{"formula": "Ru2Al7", "sg": "P-31m", "xc": "PET-OMat-S (machine-learned potential)", "formation energy [eV per atom]": -0.24}
{"formula": "ZrCoNiZn", "sg": "F-43m", "case": "+1% uniaxial strain along [111], other dimensions held", "xc": "r2SCAN", "remark": "without LO-TO splitting", "highest zone-center phonon frequency [cm⁻¹]": 232}
{"formula": "InAl3P3As", "sg": "Amm2", "case": "at 2 GPa", "xc": "GFN1-xTB (tight binding)", "volume [Å³ per atom]": 22.0}
{"formula": "MgFeF6", "sg": "R-3", "case": "+2.4% biaxial strain in the (0001) plane", "xc": "PET-OMat-S (machine-learned potential)", "volume [Å³ per atom]": 13.5}
{"formula": "IrGe", "sg": "Pnma", "xc": "LDA", "remark": "doubtful: it includes the strain energy of another functional's geometry", "formation energy [eV per atom]": -0.26, "lab value": "formation enthalpy = -66.21 kJ/mol (direct synthesis calorimetry)"}
{"formula": "AgZnSH", "sg": "R-3m", "xc": "HSE06", "volume [Å³ per atom]": 15.9}
{"formula": "H5NCl2", "sg": "Imm2", "case": "under 4 GPa", "xc": "LDA", "volume [Å³ per atom]": 10.9}
{"formula": "chalcopyrite In0.5Ga0.5P", "sg": "I-42d", "xc": "PET-OMAD-S (machine-learned potential)", "formation energy [eV per atom]": -0.29}
{"formula": "SrYNO", "sg": "P4/mmm", "xc": "r2SCAN", "mean electron effective mass [electron masses]": 0.28}
{"formula": "K2YCoO4", "sg": "Pm", "xc": "PBEsol", "volume [Å³ per atom]": 14.6}
{"formula": "Na2ZnO2", "sg": "R-3m", "xc": "PBEsol", "remark": "without LO-TO splitting", "highest zone-center phonon frequency [cm⁻¹]": 395}
{"formula": "AuSn2Sb", "sg": "R-3m", "case": "under biaxial strain of +3% in the (0001) plane, other dimensions fixed", "xc": "HSE06", "lowest optical phonon at the zone centre (negative if imaginary) [cm⁻¹]": 48.50}
{"formula": "KNaLi2Be4P4", "sg": "C2/m", "xc": "HSE06", "density [g/cm³]": 1.997, "mean distance to the nearest neighbour [Å]": 2.390, "lattice constant a [Å]": 18.04, "lattice constant b [Å]": 3.659, "lattice constant c [Å]": 6.348, "β of the conventional cell [°]": 110.5}
{"formula": "Ag8InSn3", "sg": "Imm2", "xc": "r2SCAN", "density of states within about 0.4 eV of the Fermi level [states/eV per atom]": 0.231, "highest zone-centre vibration of the computed cell [cm⁻¹]": 138.5, "energy of mixing from Ag2In and Ag2Sn in the Cmcm structure [meV/atom]": -6.749}
{"formula": "Ge5Si3", "sg": "Cm", "xc": "SG4", "formation energy [eV per atom]": 0.02}
{"formula": "Rb2SrSe2O8", "sg": "R-3m", "xc": "AM05", "mean electron effective mass [electron masses]": 0.51}
{"formula": "Ba3Sr3As4P2", "sg": "P-62m", "xc": "PBEsol", "shear modulus (Hill average) [GPa]": 21.49, "Young's modulus (Hill average) [GPa]": 55.02, "elastic constant C11 [GPa]": 66.19, "elastic constant C12 [GPa]": 29.92, "elastic constant C13 [GPa]": 29.28}
{"formula": "ordered ReS1.5Te0.5", "sg": "Pm", "xc": "HSE06+D3(BJ)", "volume [Å³ per atom]": 18.5}
{"formula": "KIn4I5", "sg": "I4/m", "xc": "RS-DDH", "computed band gap [eV]": 2.54}
{"formula": "Ba4O3F2", "sg": "C2/m", "xc": "HLE17", "computed smallest direct gap [eV]": 4.076}
{"formula": "Mo2Ru", "sg": "Cmme", "xc": "r2SCAN", "density [g/cm³]": 10.78, "mean distance to the nearest neighbour [Å]": 2.642, "lattice constant a [Å]": 3.252, "lattice constant b [Å]": 4.294, "lattice constant c [Å]": 12.92, "mean distance from the Ru site to its 14 nearest neighbours [Å]": 2.830}
{"formula": "SnBr2I2", "sg": "C2/c", "case": "at 1.5 GPa", "xc": "LDA", "volume [Å³ per atom]": 33.4}
{"formula": "CoV", "sg": "Pm-3m", "xc": "LDA", "net magnetic moment [μB per atom]": 0.82}
{"formula": "ordered PbSe0.5S0.25Te0.25", "sg": "Cm", "xc": "LDA", "remark": "doubtful: it includes the strain energy of another functional's geometry", "energy of mixing from Pb4S3Te and Pb4Se3Te in the C2/m structure [meV/atom]": 1.113}
{"formula": "ordered Ba0.25Sr0.75GaIn", "sg": "Pm", "xc": "PET-OMat-S (machine-learned potential)", "shear modulus (Hill average) [GPa]": 18.85, "Young's modulus (Hill average) [GPa]": 47.78, "Poisson's ratio (Hill average)": 0.267, "longitudinal speed of sound in a polycrystal [km/s]": 3.263, "transverse speed of sound in a polycrystal [km/s]": 1.839, "elastic Debye temperature [K]": 200.0}
{"formula": "ordered ZnYCuAs1.5P0.5", "sg": "Cm", "case": "+2% biaxial strain parallel to (001)", "xc": "PET-OMAD-S (machine-learned potential)", "energy relative to the unstrained cell [meV/atom]": 4.757, "mean in-plane stress, positive in tension [GPa]": 2.183}
{"formula": "tritin tetraoxide", "sg": "P2_1/c", "case": "uniaxial [001] strain of +2%", "xc": "LDA", "volume [Å³ per atom]": 15.7}
{"formula": "In6PAs4Sb", "sg": "Pmm2", "xc": "OFR2", "formation energy [eV per atom]": -0.28}
{"formula": "ScPdCu4", "sg": "F-43m", "xc": "SCAN+rVV10", "formation energy [eV per atom]": -0.38}
{"formula": "CuO", "sg": "P42/mmc", "case": "+4.5% biaxial strain in the (100) plane, other dimensions held", "xc": "HSE06", "density of states within about 0.2 eV of the Fermi level [states/eV per atom]": 0.391, "mean Fermi velocity [10⁵ m/s]": 3.789, "energy relative to the unstrained cell [meV/atom]": 48.20, "mean in-plane stress, positive in tension [GPa]": 13.90}
{"formula": "LiTiPtAl", "sg": "F-43m", "xc": "PBEsol", "shear modulus (Hill average) [GPa]": 89.38, "Young's modulus (Hill average) [GPa]": 223.0, "elastic constant C11 [GPa]": 216.9, "elastic constant C12 [GPa]": 112.0, "elastic constant C44 [GPa]": 127.7}
{"formula": "Ta7Cr", "sg": "Cmmm", "xc": "r2SCAN", "remark": "without LO-TO splitting", "highest zone-center phonon frequency [cm⁻¹]": 216}